Computed values

Task: estimate the HSE06 result for BaLaFeSnO₆ [Pc, monoclinic] (spins ferromagnetic).
Answer: magnetic moment 0.50 μB/atom

Task: estimate the N12 result for Co₃CuInSb [P3m1, trigonal].
Answer: mean atomic volume 13.2 Å3/atom

Q: What does TASK give for CuTaVO₆ [P-1, triclinic] (P-1 order with 67% unlike pairs) (remark: not the ground state)?
A: The highest spin moment of any atom is 0.673 Bohr magnetons.

Task: estimate the SevenNet-l3i5 (machine-learned potential) result for FePtPdNi [I-4m2, tetragonal] (remark: without LO-TO splitting).
Answer: highest-frequency Γ mode without LO–TO splitting 222 cm^-1

Q: What does MGGAC give for BaIrO₂ [Cmcm, orthorhombic]?
A: The DOS within ~0.2 eV of E_F is 0.400 states/eV per atom.

Q: What does r²SCAN give for ordered BaS₀.₂₅Se₀.₇₅ [R-3m, rhombohedral]?
A: The bulk modulus K is 40 GPa.

Task: estimate the r²SCAN result for FeCo₂Ga₄ [I4/mmm, tetragonal] (remark: doubtful).
Answer: DOS within ~0.2 eV of E_F 0.280 states/eV per atom, spin polarization near the Fermi level -55.11 % and highest spin moment of any atom 1.735 Bohr magnetons

Task: estimate the BEEF-vdW result for Ti2Cu3Ni [Cmmm].
Answer: E_form -0.01 eV per atom

Q: What does r²SCAN give for MgCd₂SSe₂ [P3m1, trigonal]?
A: The lattice constant a is 3.915 Å, the c lattice constant is 9.612 Å, the mass density is 5.716 g/cm3 and the average nearest-neighbor distance ⟨d_NN⟩ is 2.744 Å.

Task: estimate the LDA result for CrAl₂ [Pnma, orthorhombic] (spins ferromagnetic) (remark: doubtful: it includes the strain energy of another functional's geometry).
Answer: E_form -0.04 eV per atom

Task: estimate the r²SCAN result for Fe₂RuB₃ [R32, rhombohedral].
Answer: E_form -0.03 eV per atom

Task: estimate the r²SCAN result for MgCdGe [F-43m, cubic] (+1.5% uniaxial strain along [111]).
Answer: mean atomic volume 22.2 Å3/atom

Q: What does N12 give for Sc₄BSb₂ [I4/mmm, tetragonal]?
A: The mean atomic volume is 20.8 Å3/atom.

Task: estimate the r2SCAN+D3(BJ) result for C₁₄H₁₄N₄O₆ [P-1, triclinic].
Answer: lattice constant a 3.638 Å, unit-cell edge length b 7.404 Å, c lattice constant 12.35 Å, mass density 1.685 g/cm3, average nearest-neighbor distance ⟨d_NN⟩ 1.135 Å and d_min(H–first shell) 1.017 Å
In the lab, it shows a = 3.671, b = 7.603, c = 12.478 Å (single crystal, 100 K, single-crystal X-ray diffraction, on the paper's own axes).

Q: What does vdW-DF2 give for Li3GaH6 [C2/m]?
A: The direction-averaged hole mass m_h (harmonic mean) is 0.491 m0.

Task: estimate the HSE06 result for NbRuSi [P-62m] (on the lattice of HfRuSi).
Answer: DOS within ~0.2 eV of E_F 0.522 states/eV per atom